Computed values

Crystal & Symmetry & Case & Method & Remark & Result & expt. \\
\hline
AgCl$_6$Fr$_2$ & No. 225 & - & PBEsol & - & atomic volume 30 Å^3/atom & - \\
FeH$_3$ & No. 221 & - & PBEsol & - & DOS near E$_F$ (about ±0.2 eV) 0.445 states/eV per atom; mean Fermi speed 3.642 10⁵ m/s; spin polarization near E$_F$ -62.90 %; arithmetic mean of the Voigt and Reuss shear moduli 147.4 GPa; VRH Young's modulus 364.2 GPa; single-crystal elastic constant C11 479.7 GPa & - \\
LaP$_2$Ta & No. 166 & - & r2SCAN & - & lowest optical phonon frequency at Γ (imaginary shown as negative) 94.68 1/cm & - \\
PbPt$_2$Pu$_2$ & No. 127 & - & HISS & - & DOS near E$_F$ (about ±0.2 eV) 0.398 states/eV per atom; spin polarization near E$_F$ 26.73 %; largest on-site spin moment 4.790 μ_B & - \\
Al$_4$As$_3$In$_3$P$_4$ & No. 160 & under an applied pressure of 4.5 GPa & PBEsol & - & m$_e$* 0.34 m_e & - \\
CrInNi$_2$ & No. 221 & - & r2SCAN & - & DOS near E$_F$ (about ±0.4 eV) 0.746 states/eV per atom; spin polarization near E$_F$ 9.08 %; largest on-site spin moment 2.885 μ_B & - \\
Mo$_2$NbS$_3$Se$_3$ & No. 156 & - & LDA & doubtful: it includes the strain energy of another functional's geometry & ΔH$_f$ -0.9 eV per atom & - \\
SiMnSe4 & C2/m & +0.5% biaxial strain in the (100) plane & rVV10 & - & DOS near E$_F$ (about ±0.2 eV) 0.235 states/eV per atom; spin polarization near E$_F$ -13.22 %; largest on-site spin moment 2.853 μ_B; energy difference ΔE with respect to the unstrained lattice 0.365 meV atom⁻¹; average in-plane stress (tensile positive) 0.574 GPa & - \\
GaMo$_4$NiS$_8$ & No. 216 & same cell size and shape as Cr$_4$NiGaS$_8$ & HSE06 & - & theoretical energy band gap 0.0 eV & - \\
Hf$_2$Mo$_3$N$_6$Zr & No. 189 & - & HSEsol & - & DOS near E$_F$ (about ±0.4 eV) 0.172 states/eV per atom & - \\
Ba$_2$In$_4$IrPt & No. 38 & - & N12 & - & theoretical energy band gap 0.0 eV & - \\
ZnGaAsS & R3m & +1.6% biaxial strain in the (0001) plane, other dimensions held & HSE06 & - & theoretical energy band gap 1.7 eV & - \\
ordered ZnS$_{0.8}$Te$_{0.2}$ & No. 82 & - & r2SCAN & - & hole effective mass m$_h$* harmonically averaged over directions 0.413 m_e & - \\
Nb$_6$Ta$_5$W & No. 71 & - & r2SCAN & - & ΔH$_f$ 0.0 eV per atom & - \\
Ag$_4$Au$_5$Bi & No. 156 & - & r2SCAN & - & atomic volume 21 Å^3/atom & - \\
Na$_3$Te$_4$V & No. 215 & - & PBEsol & - & birefringence (n$_e$ − n$_o$) 0.000 & - \\
O$_3$SnSr & No. 74 & +2% (100) biaxial strain & LMBJ & doubtful & hole effective mass m$_h$* harmonically averaged over directions 1.711 m_e & - \\
CoNi$_4$Pd & No. 12 & uniaxial strain ε = +3% along [100] & PBEsol & - & longest Pd–X distance (X = first-shell neighbor) 2.581 Å; mean lateral strain ε$_{lat}$ -1.007 % & - \\
O$_5$V$_2$ & No. 55 & - & r2SCAN & - & atomic volume 14 Å^3/atom & O5V2 (Pmmn): volume 12.80 Å³/atom (292 K, diffraction) \\
STeV & No. 10 & antiferromagnetic order between adjacent (001) planes & HISS & - & net magnetization 0.0 Bohr magnetons per atom & - \\
SeSn$_2$Te$_3$Zn$_2$ & No. 65 & - & PBEsol & - & atomic volume 26 Å^3/atom & - \\
O$_2$Si & No. 141 & uniaxial strain ε = +1% along [100] & DD-RSH-CAM & - & theoretical lowest direct band-gap energy E$_{dir}$ 11.81 eV & unstrained O2Si (P42/mnm): optical gap 8.75 eV (single crystal, 290 K, optical absorption threshold) \\
Cl$_6$Cs$_2$RhTl & No. 225 & - & PET-OMAD-S+D3(BJ) (machine-learned potential) & - & polycrystalline longitudinal elastic wave velocity v$_l$ 3.069 km s⁻¹; shear sound speed (polycrystalline) 1.628 km s⁻¹; Debye temperature from elastic constants 178.9 K & - \\
SeZn & No. 186 & same cell size and shape as ZnS & HSE06 & - & theoretical energy band gap 3.0 eV & unstrained SeZn (F-43m): band gap 2.82 eV \\
BaZn2As2 & P-3m1 & - & TPSSh & - & theoretical lowest direct band-gap energy E$_{dir}$ 0.907 eV; median optical excitation energy 3.936 eV & - \\
Cd3MgSSe3 & P3m1 & - & PBEsol & - & bulk modulus K 53 GPa & - \\
C$_4$CrMo$_2$W & No. 44 & Imm2-ordered, unlike-pair fraction 44% & PBEsol & - & ΔH$_f$ -0.2 eV per atom & - \\
Bi$_2$Hf$_3$Sc & No. 115 & - & PBEsol & - & atomic volume 23 Å^3/atom & - \\
RbSeO2F & P21/m & +1.6% biaxial strain in the (001) plane & HSE06 & - & theoretical lowest direct band-gap energy E$_{dir}$ 5.250 eV; hole effective mass m$_h$* harmonically averaged over directions 3.752 m_e; energy difference ΔE with respect to the unstrained lattice 0.944 meV atom⁻¹; average in-plane stress (tensile positive) 0.569 GPa & - \\
O$_6$Sc$_3$V & No. 146 & - & MS-B86bl & doubtful: it includes the strain energy of another functional's geometry & ΔH$_f$ -3.1 eV per atom & - \\
Cr$_2$FeGaN & No. 123 & +2.4% (001) biaxial strain & PBEsol & - & out-of-plane strain ε$_⊥$ for the (001) orientation -1.315 % & - \\
ordered AlP$_{0.6}$As$_{0.4}$ & No. 5 & - & PBEsol & - & ε$_s$ 11 & - \\